With SevenNet-0 (machine-learned potential), we obtain for Li2CuAgGa4S8 in Amm2 an energy of formation of -0.77 eV/atom.

Calculations on a neutral tantalum monovacancy (V$_{Ta}$) (6-fold site) in Ta$_2$NbN$_3$ in P$\bar{6}$ (vs. pure elements, 36 atoms/cell) with PBEsol yield a defect formation energy of 4.41 eV.

With PBE, we obtain for FeSi-type MnSi a net moment of 0.49 μB/atom. As measured, it has a saturation moment per atom of 0.2 μB (B20, spontaneous moment per Mn; helimagnetic in zero field).

Calculations on w-BN in P6$_3$mc with PBEsol yield a theoretical smallest direct gap of 8.142 eV. Measurements on BN (hexagonal (layered), P63/mmc) find a smallest direct gap of 6.42 eV (film, 300 K, photocurrent excitation spectroscopy).

With PBE+D4, we obtain for an ultrathin sheet of BiSbS$_2$I$_2$ in Pmn2$_1$ (2L) an electron affinity of 4.01 eV.

Calculations on TiZrGeSi$_3$ in C222 with r²SCAN+D3(BJ)-ATM yield a density of states within about 0.4 eV of the Fermi level of 0.326 states/eV per atom.

With PBE+D3(BJ), we obtain for a sheet of HfSeTe in P3m1 (2 layers) a mean distance to the nearest neighbour of 2.738 Å, a height between the outermost atoms of 9.771 Å and a mean spacing of the layers of 6.397 Å.

Calculations on a sheet of Sb4SeSTe4 with revPBE (remark: doubtful) yield an ionization energy of 5.46 eV.

With PBEsol, we obtain for a neutral sulfur monovacancy (V$_{S}$) (site 5 of 5) in ZnS in Cm (in the zinc-rich limit, using a cell of 30 atoms) a defect formation energy of 2.05 eV.

With LDA, we obtain for the (110) surface of NbP in I41md (8.2 Å film) a work function of 4.21 eV.

With r²SCAN, we obtain for ordered Ge$_{0.5}$Si$_{4.5}$C$_2$ in Cm a lattice constant a of 15.03 Å, a lattice constant b of 3.395 Å and a lattice constant c of 8.458 Å.

Calculations on a neutral antimony monovacancy (V$_{Sb}$) in Al$_3$As$_2$Sb in Imm2 (cell size N$_{atoms}$ = 30) with LAK (remark: doubtful) yield a net spin moment of the cell of 1 μB.

With PET-OMAD-S (machine-learned potential), we obtain for aluminum-site tin (Sn$_{Al}$) in Ti$_4$Al$_2$CN in P$\bar{3}$m1 (substituted fraction x = 1/8) a substitution energy of -0.22 eV.

Calculations on oxygen-site nitrogen (N$_{O}$) (site 2 of 8) in ordered Cd$_{0.5}$Zn$_{0.5}$O in P3m1 (dopant: N, 4.17%) with r²SCAN yield a lattice constant a of 3.400 Å, a lattice constant c of 22.48 Å, a mean distance from the doped site to its 4 nearest neighbours of 2.002 Å and a change in volume per atom of 0.048 %.

Calculations on a (001)-oriented RuNiSi$_2$ surface in P2$_1$ (slab thickness = 13.7 Å) with PBEsol yield a surface energy of 2.15 J/m2.

Calculations on ordered AlP$_{0.5}$As$_{0.5}$ in R3m with r²SCAN yield a theoretical band gap of 1.72 eV.

Calculations on a (10$\bar{1}$0)-oriented AlN surface (slab thickness = 10.8 Å) with PET-MAD-S 1.6 (machine-learned potential) yield a surface energy of 2.38 J/m2.

With PBE+D4, we obtain for K$_2$CdZnBi$_2$ in P$\bar{6}$m2 (remark: doubtful: it includes the strain energy of another functional's geometry) an energy of formation of -0.17 eV/atom.

With PBEsol, we obtain for NaY$_2$CuS$_4$ in Cmcm (remark: doubtful) a static permittivity of 20.0.

Calculations on silicon-site germanium (Ge$_{Si}$) (14-fold site) in Fe$_2$Co$_6$NiSi$_3$ in P$\bar{3}$m1 (dopant: Ge, 11.1%) with PBEsol yield a lattice constant a of 3.911 Å, a lattice constant c of 9.624 Å, a mean distance from the doped site to its 14 nearest neighbours of 2.582 Å and a change in volume per atom of 0.548 %.

Calculations on the (100) surface of TiGaSb in Fdd2 (6.6 Å film) with PET-OMat-S (machine-learned potential) yield a surface energy of 1.08 J/m2.

With PBE, we obtain for the (001) surface of CaZnF4 in I41/a (5.6 Å film) an ionization energy of 8.20 eV.

With PBEsol, we obtain for InGaTeSe in Ima2 a volume of 26.6 Å³/atom.

Calculations on an ultrathin sheet of SbNbS$_4$ in P2/m (3L) with r²SCAN+D3(BJ)-ATM+SOC yield a theoretical band gap of 0.00 eV.

With PBEsol, we obtain for a (110) film of ZrSiO4 (about 9 Å thick, with Se for the outermost O) an ionization energy of 5.39 eV.

Calculations on ordered PdSn$_{0.5}$Ge$_{0.5}$ in Pmn2$_1$ with LDA yield a density of states within about 0.4 eV of the Fermi level of 0.271 states/eV per atom.

With Stillinger-Weber (force field), we obtain for ordered Cd$_{0.2}$Zn$_{0.8}$S in R3m (remark: without LO-TO splitting) a top optical phonon of 463 cm-1.

With r²SCAN0, we obtain for ordered Sn$_{0.5}$Ge$_{0.5}$O$_2$ in Cmmm a theoretical widest gap near the Fermi level of 3.603 eV and a theoretical gap between filled and empty levels of 3.603 eV.

Calculations on WMo$_3$SeS$_5$Te$_2$ in Pm with PBE+D3(BJ) yield a hole mass (harmonic mean over directions) of 2.405 m_e and an energy of mixing from WMo3Se6Te2 and WMo3S6Te2 in the Pm structure of -6.483 meV/atom.

Calculations on a neutral germanium monovacancy (V$_{Ge}$) in GeSiN$_2$O in Cm (cell size N$_{atoms}$ = 30) with HSE06@PBE yield a theoretical widest gap near the Fermi level of 2.599 eV, a theoretical gap between filled and empty levels of 0.776 eV, a net spin moment of the cell of 4 μB and a largest spin moment on one atom of 0.392 μB.

Calculations on Hf$_2$SSe$_2$Te in P3m1 with r²SCAN yield a density of states within about 0.4 eV of the Fermi level of 0.117 states/eV per atom.

Calculations on TiSSe in P6$_3$mc with r²SCAN+rVV10 yield a density of states within about 0.2 eV of the Fermi level of 0.193 states/eV per atom.